* hexagonal close-packed zinc, spin-unpolarized: DFT (r2SCAN) volume 14.3 Å³ per atom; vs experiment: Zn (P63/mmc): volume = 15.21 Å³/atom (diffraction)
* CuGe (Imma): DFT (r2SCAN) volume 15.3 Å³ per atom
* Ba4ZrTi3O12 (I4mm): DFT (r2SCAN) volume 13.4 Å³ per atom
* Rb2LaNb2O7Cl (P4/mmm, No. 123): DFT (r2SCAN) volume 17.5 Å³ per atom; vs experiment: volume = 17.33 Å³/atom (diffraction)
* dichromium boride (Fddd, No. 70): DFT (PBEsol) volume 9.1 Å³ per atom; vs experiment: Cr2B (I4/mcm): volume = 9.67 Å³/atom (diffraction)
* RbScO2 (P63/mmc): DFT (r2SCAN) volume 14.6 Å³ per atom; vs experiment: volume = 14.63 Å³/atom (diffraction)
* Cu3ScSe3 (R-3, No. 148): DFT (r2SCAN) volume 18.5 Å³ per atom
* Y3Zr2N4 (P-3m1, No. 164): DFT (r2SCAN) volume 15.2 Å³ per atom